Calculated properties

With PBEsol, we obtain for TiNbSiGe (space group Pmmm) (+1% uniaxial deformation along [001]) a lattice parameter a of 3.556 Å, a lattice parameter b of 4.584 Å, a c lattice constant of 7.609 Å, a crystallographic density D$_x$ of 6.465 g cm⁻³, an average nearest-neighbor distance of 2.585 Å and a shortest Ge–neighbor distance in the first coordination shell of 2.561 Å.
Calculations on silver copper sulfide (space group Cmcm) with PBE yield a lattice parameter a of 3.973 Å, a lattice parameter b of 6.838 Å, a c lattice constant of 8.469 Å, a crystallographic density D$_x$ of 5.874 g cm⁻³, an average nearest-neighbor distance of 2.330 Å and a shortest Cu–neighbor distance in the first coordination shell of 2.275 Å. As measured, it has a = 4.06, b = 6.66, c = 7.99 Å (diffraction, on the paper's own axes) and a density of 6.26 g/cm³ (stromeyerite, from X-ray cell).